First-principles data

| compound | symmetry | case | functional | V_RPBE [Å^3/atom] | E_form (GGA-RPBE) [eV/atom] | largest atomic magnetic moment calculated with the RPBE functional [μ_B] | lab value |
|---|---|---|---|---|---|---|---|
| Co3O4 | No. 65 | compare: structure | RPBE | 9.82 | -0.832 | 2.19 | Co3O4 (Fd-3m): volume = 9.43 Å³/atom (296 K, diffraction), formation enthalpy = -866.1 kJ/mol (298 K) |